Calculated properties

Calculations on Cs2BaCd2Se4 (C2/m) with PET-OMAD-S (machine-learned potential) yield a mean atomic volume of 34.1 Å3/atom.
Calculations on SrCaAsI (R3m) with HSE12s yield a mean atomic volume of 33.7 Å3/atom.
Experimentally, CaSc2O4 (Pnma) has a volume of 12.20 Å³/atom (diffraction). With BLYP, we obtain for calcium scandium oxide (Fd-3m) a mean atomic volume of 14.0 Å3/atom.
With r2SCAN meta-GGA, we obtain for Li2SrCaSb2 (P-3m1) a mean atomic volume of 26.3 Å3/atom.
Calculations on Ti2Pd2Zn2InAl (P-4m2) with DFT (PBEsol) yield a mean atomic volume of 15.3 Å3/atom.
With r2SCAN meta-GGA, we obtain for Cd4SSe3 (Pmn21) a mean atomic volume of 28.0 Å3/atom.
With r2SCAN meta-GGA, we obtain for CuHg2GaSe4 (I-42m) a mean atomic volume of 25.5 Å3/atom.
Calculations on Be2SSe (P-4m2) (at 3 GPa) with SCAN yield a mean atomic volume of 15.2 Å3/atom.